Simulation summary

## Al2PAs (space group R3m), (11-20) surface, 17.7 Å film
r2SCAN results
electron affinity: 4.45 eV

## Ca4SiGe(101) (space group No. 123), 8.2 Å thick
PBEsol results
electron affinity: 2.10 eV

## Zn3MgS3Se (space group No. 160), neutral missing zinc atom (next to 4 S), supercell of 32 atoms
revTPSS results
remark: doubtful
net spin moment of the cell: 0.177 μB
largest spin moment on one atom: 0.044 μB

## TiZrBa2O6 (space group No. 225), neutral missing barium atom, 40-atom supercell, elemental reference states
SevenNet-l3i5 (machine-learned potential) results
formation energy: 7.92 eV

## GaInSe2 (space group No. 186), bromine-for-selenium substitution (next to 3 Ga), biaxial ε∥ = -1.5% on (0001), 6.25% Br
LDA results
remark: doubtful
net spin moment of the cell: 0.000 μB
largest spin moment on one atom: 0.000 μB

## galena (PbS) (space group No. 225), (001) surface plane, 11.8 Å thick
HSE06 results
computed smallest direct gap: 1.741 eV
lab value: bulk PbS (rocksalt, Fm-3m): smallest direct gap = 0.41 eV (300 K, direct)

## Na4HgP2 (space group R-3m)
r2SCAN results
lattice constant a: 4.965 Å
lattice constant c: 25.53 Å
lab value: a = 5.008 Å (single crystal, single-crystal X-ray diffraction)

## NbTiGe4(110) (space group No. 22), 8.6 Å thick
PBEsol results
density of states within about 0.2 eV of the Fermi level: 0.694 states/eV per atom

## ZnBa2O3(001) (space group No. 15), 12.4 Å thick
PBEsol results
surface energy: 0.78 J/m²

## In2Sc2YN5(100) (space group No. 12), 14.2 Å thick
PBE results
mean distance to the nearest neighbour: 2.227 Å
distance between the film's outermost nuclei: 12.88 Å
shortest distance between two atoms: 2.036 Å

## MoP (space group P-6m2), (11-20) surface, 6.4 Å film
PBEsol results
density of states within about 0.2 eV of the Fermi level: 0.759 states/eV per atom

## Pt3PdGe2Si2 (space group No. 6)
PBE results
remark: doubtful: it includes the strain energy of another functional's geometry
formation energy: -0.55 eV per atom

## NiPdSi2(010) (space group No. 31), 10.9 Å thick
PBE results
work function: 4.74 eV

## FeCo3 (space group Pm-3m), (111) surface, 6.0 Å film
r2SCAN results
work function: 4.98 eV

## Ga3In3Se4Te2 (space group No. 8), 2D sheet, 1-layer slab
HSE06@PBE results
ionization energy: 5.95 eV

## Ga2AlP3 (space group P3m1), (11-20) surface, 5.7 Å film
PBE+D3 results
surface energy: 1.03 J/m²

## NbTiGe2Si2(100) (space group No. 5), 8.6 Å thick
MACE-MPA-0 (machine-learned potential) results
surface energy: 1.67 J/m²

## PtPdSe2S2 (space group Pc), sheet, 2 layers
LDA results
remark: doubtful
hole mass (harmonic mean over directions): 1.877 m_e

## Sb4S3Te3(010) (space group No. 12), 8.1 Å thick
revPBE results
ionization energy: 4.54 eV

## AlIn2P3(100) (space group No. 119), 6.1 Å thick
PBEsol results
mean distance to the nearest neighbour: 2.449 Å
distance between the film's outermost nuclei: 4.621 Å
shortest distance between two atoms: 2.360 Å

## BaSrZnWO6 (space group F-43m)
MACE-MPA-0 (machine-learned potential) results
volume: 13.6 Å³ per atom

## TaNb3Bi4 (space group C2)
PBEsol results
energy of mixing from NbBi and TaBi in the I41md structure: -1.459 meV/atom

## Si2CN4(100) (space group No. 41), 13.8 Å thick
PET-MAD-S 1.6+D3(BJ) (machine-learned potential) results
surface energy: 1.50 J/m²

## hexagonal Ag2O (space group No. 164), lead-for-silver substitution, 1 out of 18
r2SCAN+D3(BJ) results
remark: doubtful: it includes the strain energy of another functional's geometry
substitution energy: -2.25 eV